DFT results

L21 TiCo$_{2}$Al
functional: PET-OMat-S (machine-learned potential)
average volume per atom: 12.3 Å³/atom

Ag2 Al1 Bi1 Se4 (C2/m, #12)
functional: DFT-PBEsol
average volume per atom: 21.5 Å³/atom

Al3 Ge2 In3 Ni1 (P-62m, #189)
functional: DFT-HSE06
average volume per atom: 18.7 Å³/atom

B3 In4 P7 (Imm2, #44)
functional: DFT-r2SCAN
average volume per atom: 18.7 Å³/atom

Cs2BaSrTe2F2 (P4mm), at 3 GPa
functional: DFT-PBEsol
average volume per atom: 28.8 Å³/atom

F8 Na3 Ta1 (C2/c, #15), at 6 GPa
functional: PET-OMat-S+D3(BJ) (machine-learned potential)
average volume per atom: 11.3 Å³/atom
observed: F8 Na3 Ta1 (C2/c) at ambient pressure: volume 12.28 Å³/atom (153 K, diffraction)

C1 Ge3 Si2 (P3m1, #156), at 6 GPa
functional: MACE-MPA-0 (machine-learned potential)
average volume per atom: 17.3 Å³/atom

Al1 V2 (I4/mmm, #139)
functional: PET-OMat-S (machine-learned potential)
average volume per atom: 14.3 Å³/atom

Bi-IV, -2% uniaxial strain along [010]
functional: DFT-PBEsol
average volume per atom: 30.7 Å³/atom
observed: unstrained Bi (R-3m): volume 35.07 Å³/atom (78 K, diffraction)

trigonal Se (P3$_{1}$21, #152)
functional: MACE-MPA-0+D3(BJ) (machine-learned potential)
average volume per atom: 28.7 Å³/atom
observed: volume 27.26 Å³/atom (diffraction)

Bi1 S2 (C2/m, #12), at 2 GPa
functional: PET-OMat-S (machine-learned potential)
average volume per atom: 23.4 Å³/atom

Ge4 Ir1 Ni1 Zr2 (Pm, #6)
functional: DFT-PBEsol
average volume per atom: 16.8 Å³/atom

Au1 Y2 Zn1 (Fm-3m, #225)
functional: PET-MAD-S 1.6 (machine-learned potential)
average volume per atom: 22.8 Å³/atom

Fe2 Mn1 Pb3 (Cmmm, #65)
functional: DFT-HSE06
average volume per atom: 22.3 Å³/atom

Cd2 Se2 Te1 Zn1 (I-4m2, #119)
functional: DFT-PBEsol
average volume per atom: 28.0 Å³/atom

Mn1 V2 (I4/mmm, #139)
functional: DFT-r2SCAN
average volume per atom: 12.1 Å³/atom

Ba2 Mn1 S3 (Pnma, #62)
functional: DFT-HSE06
remark: not the ground state
average volume per atom: 27.6 Å³/atom
observed: volume 27.35 Å³/atom (25 K, diffraction)

Hg3 Te7 Zn4 (R3m, #160), -3% biaxial strain in the (0001) plane
functional: Stillinger-Weber (force field)
average volume per atom: 29.5 Å³/atom

B1 Mn1 (Cmcm, #63), +1.6% biaxial strain in the (010) plane
functional: DFT-PBEsol
average volume per atom: 8.2 Å³/atom
observed: unstrained B1 Mn1 (Pnma): volume 8.58 Å³/atom (diffraction)

YAg2Ga2 (I4/mmm)
functional: PET-OMat-S (machine-learned potential)
average volume per atom: 20.0 Å³/atom

In2 Pd1 Rh1 (P4/mmm, #123), started as P4/mmm (form 2)
functional: DFT-r2SCAN
average volume per atom: 17.0 Å³/atom

Ge3 Ni1 Pd1 Ru2 Si1 (Cm, #8)
functional: DFT-PBEsol
average volume per atom: 14.2 Å³/atom

C14H12F12I2N2 (P-1), at 4 GPa
functional: HSE06+D3(BJ)
average volume per atom: 9.8 Å³/atom
observed: C14H12F12I2N2 (P-1) at ambient pressure: volume 12.08 Å³/atom (90 K, diffraction)

C18H18Br2N2O2 (P-1), at 1 GPa
functional: r2SCAN+D3(BJ)-ATM
average volume per atom: 9.5 Å³/atom
observed: C18H18Br2N2O2 (P-1) at ambient pressure: volume 10.70 Å³/atom (296 K, diffraction)